First-principles data

Si–O scission in Si(OH)3-OH(aq) by H3PO4 + H3O⁺, 3 further explicit waters, etchant at 1 mol/L, its parts already together, associative path
functional: r2SCAN-D4/SMD//B3LYP-D4
remark: this method missed its lab check
Gibbs energy of the reactant complex relative to the separated reactants (25 °C): 7.7 kJ/mol
Gibbs energy of the intermediate relative to the separated reactants (adduct, 25 °C): 37.8 kJ/mol
Gibbs energy of the second transition state relative to the separated reactants (Si-O breaks, 25 °C): 44.2 kJ/mol
Gibbs energy of the product complex relative to the separated reactants (25 °C): 7.7 kJ/mol

wz-Al0.83Sc0.17N with O impurities on 6.25% of anion lattice sites, compensated by vacancies on 2.08% of cation lattice sites, stress-free, one quasi-random Al39Sc8N45O3 cell, single domain
functional: DFT (r2SCAN)
remark: not checked against measurements
elastic constant C11: 338 GPa
elastic constant C12: 139 GPa
elastic constant C13: 119 GPa
elastic constant C33: 265 GPa
elastic constant C44: 107 GPa

alpha-quartz SiO2 in P3_221, No. 154, tin substitutional on silicon adjacent to a magnesium substitutional on silicon, net spin 0 μB at charge 0 and 1 μB at charge -1
functional: DFT (r2SCAN)
remark: it has rearranged away from the named sites
mass-weighted displacement ΔQ between the charge states (0/-1): 12.01 amu^½ Å
largest displacement of an atom between the charge states (0/-1): 1.00 Å

reaction Ru(CO)3(NH3)(g) + e⁻ → Ru(CO)2(NH3)⁻(g) + CO⁺(g) + e⁻
functional: B2GP-PLYP-D3(BJ)//ωB97X-D3(BJ)
remark: not checked against measurements
thermochemical threshold energy at 0 K: 15.11 eV

polar orthorhombic (Pca21) ZrO2 with Sc on 12.5% of the cation sites and Ta on 12.5% of the cation sites, stress-free, one quasi-random Zr24Sc4Ta4O64 cell
functional: DFT (r2SCAN)
mean static permittivity (at fixed strain): 26.3
static permittivity along the long axis a (at fixed strain): 22.3
static permittivity along b (at fixed strain): 28.6
static permittivity along the polar axis c (at fixed strain): 28.0

non-crystalline InGaZnO4 formed by cooling at 3 kelvin per picosecond, Ga atom (bonded to 5 O; 2.74 Å from the defect) at interstitial H (charge +1; as a hydroxyl; nearest metals In at 2.3 Å, Zn at 2.4 Å, Zn at 2.4 Å, Ga at 2.7 Å and In at 2.8 Å)
functional: HSE06 on r2SCAN geometries
remark: such values missed their lab check; a learned potential made the glass; includes a lasting rearrangement of the glass
quadrupole coupling C_Q of ⁷¹Ga: -7.5 MHz

polar orthorhombic (Pca21) HfO2 with Zr on 25% of the cation sites, with the dopants filling adjacent cation planes in turn, normal to the polar phase's c axis, stress-free, Hf24Zr8O64 cell, uniform polarization reversal through the tetragonal structure
functional: r2SCAN+rVV10
remark: not checked against measurements
switching barrier: 73.4 meV per formula unit
energy of the reversed state relative to the start, with the dopants left in place: 0.0 meV per formula unit
spontaneous polarization (half the charge switched along c): 53.8 μC/cm²

(001)-(2×1) surface of Si, clean away from the reaction site, reaction SnH2* → Sn* + H2(g) (elimination from an adsorbed fragment; the group's H leaves with one of its own H atoms) bridging neighbouring atoms of two dimers in one row (Si and Si), 2.36 nm² cell
functional: r2SCAN+rVV10
zero-point correction to the activation barrier: -0.10 eV

bare (-111) surface of monoclinic ZrO2, C atom (in C6H18N3Zr; bonded to 3 H and N; C-N 1.47 Å; one of 5 alike) of reacted Zr(NMe2)4 (split into C6H18N3Zr (on O and Zr) and C2H6N (on Zr)), coverage 0.75 per nm²
functional: r2SCAN on r2SCAN+rVV10 geometries
remark: other products may be lower
Bader charge of C (ground state): 0.31 e
Bader charge of C (with the core hole, counting its charge): -0.80 e
adsorbate's gain of Bader electrons with the core hole (which overstates the charge transfer): 0.18
range of the initial-state C 1s shifts over the like atoms (highest less lowest): 0.37 eV

Ag adatom on free-standing 1L 1H-WSe2 with one top-face Se atom exchanged for O, where it lands from above
functional: r2SCAN+rVV10
remark: this method missed its lab check
height above the sheet's mid-plane: 3.39 Å

Re2ScO6 in P2_1/c, No. 14, r2SCAN structure, axes b < c < a
functional: DFT-PBEsol
mean Fermi velocity: 2.69 ×10⁵ m/s

fragmentation of surface-bound Al(CH3CH(CH3)O)(C2H5) into Al(C2H5) and CH3CH(CH3)O adsorbates on the aluminum-terminated (110) facet of Al3Ti
functional: r2SCAN+rVV10//rev-vdW-DF2
remark: this method puts whole depositions too far uphill
reaction energy (each species adsorbed separately): 0.40 eV

RuH(PF3)2* → Ru(PF3)2* + H* on Ru(0001)
functional: rev-vdW-DF2
remark: this method puts whole depositions too far uphill; a bond is so stretched that an adsorbate may be little more than its pieces; a ligand is bound by another atom than usual
reaction energy (each species adsorbed separately): -0.08 eV

scandium and fluorine co-doped monoclinic ZrO2 (P21/c) with cation-site and anion-site dopant fractions of 12.5% and 6.25% respectively, stress-free, one quasi-random Zr28Sc4O60F4 cell
functional: HSE06 on r2SCAN+rVV10 geometries
remark: not checked against measurements
theoretical band gap (counting any defect levels): 5.37 eV

one N atom replacing one O atom in amorphous In-Zn oxide (In:Zn atomic ratio 5:1), at an O site originally bonded to Zn at 1.86 Å, Zn at 1.98 Å, In at 2.04 Å, Fermi level at the conduction band minimum, against ½N2 and ½O2
functional: HISS
remark: a learned potential made the glass; not checked against measurements, and a related check on crystals missed; one site in one model
formation energy (charge +1): 5.30 eV
formation energy (charge -1): 4.62 eV

InAgLi2 in F-43m, No. 216
functional: DFT-PBEsol
lattice constant a: 6.4837 Å
experiment: a = 6.58 Å (X-ray powder diffraction)